Q: What does HSE give for a neutral Te interstitial in K2SnTeO6 (R3) (30-atom cell, from the pure elements)?
A: The formation energy is 4.16 eV.

Task: estimate the SOGGA result for TlSbO₄(100) (Cmmm, no. 65) (10.3 Å thick film).
Answer: work function φ 6.87 eV

Task: estimate the r²SCAN result for a neutral Se-on-S antisite in Y6PSe3S2 (C2/m) (36-atom cell).
Answer: mean outward NN displacement Δr around the defect 0.085 angstrom and maximum atomic displacement in the host lattice 0.090 angstrom

Task: estimate the r²SCAN result for a Pt atom occupying a Ge lattice site (Pt_Ge) in rutile GeO₂ (P4₂/mnm, no. 136) (1/8 substitution).
Answer: computed largest gap near EF 2.147 eV and computed HOMO-LUMO energy gap ΔEHL 2.147 eV
In experiments on undoped GeO2 (rutile, P42/mnm), the band gap is 4.68 eV (10 K, optical absorption).